Calculated properties

compound & symmetry & system & method & result & lab value \\
\hline
Cs4ZnP2 & R-3m & -1.6% biaxial strain in the (0001) plane & PBEsol & lowest zone-centre optic mode frequency (negative when imaginary) 35.26 cm⁻¹; one-third of the trace of the high-frequency dielectric tensor 5.380; n$_∞$ (orientational average) 2.319 & - \\
Ga$_2$ZrLuLa & I$\bar{4}$m2, No. 119 & - & PBEsol & lowest zone-centre optic mode frequency (negative when imaginary) 82.71 cm⁻¹ & - \\
In2AlP2As & Cm & - & PET-OMat-S (machine-learned potential) & lowest zone-centre optic mode frequency (negative when imaginary) 60.67 cm⁻¹; lattice thermal conductivity at 300 K, averaged over x, y and z 18.00 W/m-K; orientation-averaged phonon thermal conductivity at 300 K for isotopically pure material 18.04 W/m-K & - \\
MoNi6Al & P4/mmm & - & EAM (force field) & lowest zone-centre optic mode frequency (negative when imaginary) 133.3 cm⁻¹ & - \\
Al2PAs & R3m & - & PBEsol & lowest zone-centre optic mode frequency (negative when imaginary) 85.51 cm⁻¹; one-third of the trace of the high-frequency dielectric tensor 8.931; n$_∞$ (orientational average) 2.988; n$_e$ − n$_o$ 0.001 & - \\
GaB$_2$N$_2$P & I$\bar{4}$m2, No. 119 & - & PBEsol & lowest zone-centre optic mode frequency (negative when imaginary) 220.1 cm⁻¹ & - \\
Al$_2$NP & Pmn2$_1$, No. 31 & -1% biaxial strain in the (001) plane & PBEsol & lowest zone-centre optic mode frequency (negative when imaginary) 79.76 cm⁻¹; lattice thermal conductivity at 300 K, averaged over x, y and z 29.17 W/m-K; orientation-averaged phonon thermal conductivity at 300 K for isotopically pure material 29.17 W/m-K & - \\
Pt$_2$CsFr$_3$H$_4$ & Amm2, No. 38 & +1.5% biaxial strain in the (100) plane & HISS & lowest zone-centre optic mode frequency (negative when imaginary) 19.38 cm⁻¹ & - \\
Pt$_2$HfSc$_2$ & P$\bar{3}$m1, No. 164 & - & PBEsol & lowest zone-centre optic mode frequency (negative when imaginary) 94.01 cm⁻¹; ρ$_{ab}$ (phonon-limited, 300 K) 28.31 micro-ohm cm; e-ph resistivity at 300 K (I ∥ c) 49.10 micro-ohm cm; e-ph coupling constant 0.345; electronic mean free path at T = 300 K 6.041 nm & - \\
magnesium silicon nitride (MgSiN$_2$) & I$\bar{4}$2d, No. 122 & on the lattice of CdSiN2 & r²SCAN & lowest zone-centre optic mode frequency (negative when imaginary) 242.5 cm⁻¹; one-third of the trace of the high-frequency dielectric tensor 4.338; n$_∞$ (orientational average) 2.083; n$_e$ − n$_o$ 0.060 & - \\
Sn$_2$Au$_2$Ba & I4/mmm, No. 139 & - & HSE12s & lowest zone-centre optic mode frequency (negative when imaginary) 45.43 cm⁻¹ & - \\
copper(II) oxide (CuO) & F$\bar{4}$3m, No. 216 & -2.4% uniaxial strain along [110] & r²SCAN & lowest zone-centre optic mode frequency (negative when imaginary) 319.4 cm⁻¹ & - \\
AlKTe$_2$ & C2/c, No. 15 & - & r²SCAN & lowest zone-centre optic mode frequency (negative when imaginary) 16.62 cm⁻¹; one-third of the trace of the high-frequency dielectric tensor 4.627; n$_∞$ (orientational average) 2.151 & - \\
ordered PtS$_{0.75}$Se$_{1.25}$ & P3m1, No. 156 & - & r2SCAN+D3(BJ) & lowest zone-centre optic mode frequency (negative when imaginary) 22.67 cm⁻¹ & - \\
PtSrGe$_3$ & I4mm, No. 107 & on the lattice of SrNiGe3 & HSE06 & lowest zone-centre optic mode frequency (negative when imaginary) 101.3 cm⁻¹ & - \\
Pt$_3$Ti$_5$ & P$\bar{4}$m2, No. 115 & - & PET-MAD-S 1.6 (machine-learned potential) & lowest zone-centre optic mode frequency (negative when imaginary) 81.87 cm⁻¹ & - \\
Co$_6$MoTa & P4/mmm, No. 123 & - & EAM (force field) & lowest zone-centre optic mode frequency (negative when imaginary) 120.9 cm⁻¹ & - \\
Au$_2$TaTi$_5$ & P$\bar{4}$m2, No. 115 & - & PET-OMat-S (machine-learned potential) & lowest zone-centre optic mode frequency (negative when imaginary) 91.47 cm⁻¹ & - \\
InCsO$_2$ & R$\bar{3}$m, No. 166 & - & r²SCAN & lowest zone-centre optic mode frequency (negative when imaginary) 58.98 cm⁻¹; lattice thermal conductivity at 300 K, averaged over x, y and z 6.115 W/m-K; κ$_{lat}$ ⊥ c at 300 K 7.093 W/m-K; phonon thermal conductivity along the c-axis at 300 K 4.160 W/m-K; orientation-averaged phonon thermal conductivity at 300 K for isotopically pure material 6.117 W/m-K & - \\
ordered In$_{0.25}$Al$_{0.75}$As$_{0.5}$P$_{0.5}$ & P3m1, No. 156 & - & LDA & lowest zone-centre optic mode frequency (negative when imaginary) 51.36 cm⁻¹ & - \\
Nb$_7$Ta$_2$ & C2/m, No. 12 & +2% biaxial strain in the (100) plane, other dimensions held & r²SCAN & lowest zone-centre optic mode frequency (negative when imaginary) 58.55 cm⁻¹ & - \\
AlTa$_5$ & Cmmm, No. 65 & - & PBEsol & lowest zone-centre optic mode frequency (negative when imaginary) 66.88 cm⁻¹ & - \\
In$_5$NP$_4$ & Imm2, No. 44 & - & PET-MAD-S 1.6 (machine-learned potential) & lowest zone-centre optic mode frequency (negative when imaginary) 55.28 cm⁻¹ & - \\
LiF & P63/mmc & - & r²SCAN & lowest zone-centre optic mode frequency (negative when imaginary) 248.0 cm⁻¹; one-third of the trace of the high-frequency dielectric tensor 1.862; n$_∞$ (orientational average) 1.365; n$_e$ − n$_o$ 0.004 & LiF (Fm-3m): electronic permittivity 1.92, refractive index 1.394 \\
Ba2MnH7 & Cm & on the lattice of Ba2ReH7 & r²SCAN & lowest zone-centre optic mode frequency (negative when imaginary) 33.74 cm⁻¹ & - \\
CuRb$_3$I$_2$ & Immm, No. 71 & - & HSE03 & lowest zone-centre optic mode frequency (negative when imaginary) 36.82 cm⁻¹ & - \\
HfSn$_2$GeN$_4$ & Cm, No. 8 & - & r2SCAN+D3(BJ)-ATM & lowest zone-centre optic mode frequency (negative when imaginary) 86.66 cm⁻¹; one-third of the trace of the high-frequency dielectric tensor 8.704; n$_∞$ (orientational average) 2.950 & - \\
ordered In$_{0.75}$Al$_{0.25}$P$_{0.5}$As$_{0.5}$ & Amm2, No. 38 & +1% uniaxial strain along [001] & PBEsol & lowest zone-centre optic mode frequency (negative when imaginary) 43.28 cm⁻¹ & - \\
ordered In$_{0.25}$Ga$_{0.5}$Al$_{0.25}$Sb & R3m, No. 160 & - & SevenNet-0 (machine-learned potential) & lowest zone-centre optic mode frequency (negative when imaginary) 31.09 cm⁻¹ & - \\
BaLiSeH & P4/nmm, No. 129 & - & LDA & lowest zone-centre optic mode frequency (negative when imaginary) -175.2 cm⁻¹; one-third of the trace of the high-frequency dielectric tensor 5.520; n$_∞$ (orientational average) 2.349; n$_e$ − n$_o$ -0.059 & - \\
Au$_2$RbPSe$_4$ & I222, No. 23 & - & HSE06 & lowest zone-centre optic mode frequency (negative when imaginary) 16.66 cm⁻¹ & - \\
Bi$_4$AgNi & P4/mmm, No. 123 & - & HSE06 & lowest zone-centre optic mode frequency (negative when imaginary) 37.67 cm⁻¹ & - \\